* In2TeMoO8 (Cmmm): MACE-MPA-0 (machine-learned potential) (remark: without LO-TO splitting) top optical phonon 702 cm⁻¹
* B3 ZnO: DFT (PBEsol) (remark: without LO-TO splitting) top optical phonon 384 cm⁻¹ [measured: ZnO (P63mc): highest zone-centre phonon 552 cm⁻¹ (the silent B1 mode, at 10 K, by inelastic neutron scattering, on a single crystal)]
* ScSi2 (P6/mmm), at the lattice parameters of YSi2: PBEsol+U (remark: without LO-TO splitting) top optical phonon 411 cm⁻¹
* In7N3As3Sb (Imm2), under uniaxial strain of -2.4% in the [001] direction: r2SCAN meta-GGA (remark: without LO-TO splitting) top optical phonon 487 cm⁻¹
* SnAg2MgSe4 (I-42m): DFT (PBEsol) (remark: without LO-TO splitting) top optical phonon 274 cm⁻¹
* ordered BeSe0.5Te0.5 (I-42d), (100)-plane biaxial strain: +2.25%: r2SCAN meta-GGA (remark: without LO-TO splitting) top optical phonon 554 cm⁻¹
* Ba9Te2Se (C2/m): DFT (PBEsol) (remark: without LO-TO splitting) top optical phonon 120 cm⁻¹
* HfAg3NaS4 (P-43m), [001]–[110] shear strain: +2.25%: r2SCAN meta-GGA (remark: without LO-TO splitting) top optical phonon 368 cm⁻¹
* Y2OH4 (R-3m): DFT (PBEsol) (remark: without LO-TO splitting) top optical phonon 1484 cm⁻¹
* VIr2Rh (P4/mmm), +2% biaxial strain in the (110) plane, other dimensions held: r2SCAN meta-GGA (remark: without LO-TO splitting) top optical phonon 200 cm⁻¹
* PtBa2H4 (I4/mmm), at the lattice parameters of Sr2PtH4: r2SCAN meta-GGA (remark: without LO-TO splitting) top optical phonon 2045 cm⁻¹
* CuNaC2 (P4/mmm): rev-vdW-DF2 (remark: without LO-TO splitting) top optical phonon 1961 cm⁻¹
* HfSn2Se6 (C2/m): r2SCAN+D3(BJ) (remark: without LO-TO splitting) top optical phonon 243 cm⁻¹
* Ga4BSb5 (I-4m2): r2SCAN meta-GGA (remark: without LO-TO splitting) top optical phonon 495 cm⁻¹
* Pb7Si3C4 (R3m): DFT (PBEsol) (remark: without LO-TO splitting) top optical phonon 1438 cm⁻¹
* BNbO4 (F-43m), (001)-plane biaxial strain: +2%: r2SCAN meta-GGA (remark: without LO-TO splitting) top optical phonon 1115 cm⁻¹